Simulation summary

HfSi₃C₂Ge₂ (Pmm2)
functional: PET-MAD-S 1.6 (machine-learned potential)
shear modulus (Hill average): 38.52 GPa
Young's modulus (Hill average): 104.2 GPa

Mg₃SeTe₂ (C222)
functional: PET-OMat-S (machine-learned potential)
bulk modulus: 42 GPa

Ba₃HfPb₂O₉ (P4/mmm)
functional: LAK
remark: doubtful: it includes the strain energy of another functional's geometry
formation energy: -2.56 eV per atom

yttrium niobate (P4̄m2)
functional: GW (G0W0@PBE)
computed band gap: 2.84 eV
observed: YNbO4 (C2/c): band gap = 4.1 eV (powder, absorption edge and luminescence excitation)